First-principles data

r2SCAN run on Ni6RuZn (P-6m2) finished: average volume per atom = 11.3 Å³/atom
r2SCAN run on Sr2CaB2N4 (R-3m) finished: average volume per atom = 15.4 Å³/atom
r²SCAN+rVV10 run on AgCuCdSnSe4 (I-4) finished: average volume per atom = 25.8 Å³/atom
r²SCANh run on Cs3K(TeO3)2 (P321) finished: average volume per atom = 24.2 Å³/atom
r2SCAN run on WSb2O6 (P4_2/mnm) finished: average volume per atom = 15.0 Å³/atom; vs measured: WSb2O6 (P-1): volume 14.04 Å³/atom (295 K, diffraction)
r2SCAN run on W2AlGeSi2 (Aem2) finished: average volume per atom = 14.2 Å³/atom
r²SCAN+rVV10 run on HfInB (C2/m) finished: average volume per atom = 16.0 Å³/atom
r2SCAN run on BaPtO3 (Pnma) finished: average volume per atom = 15.5 Å³/atom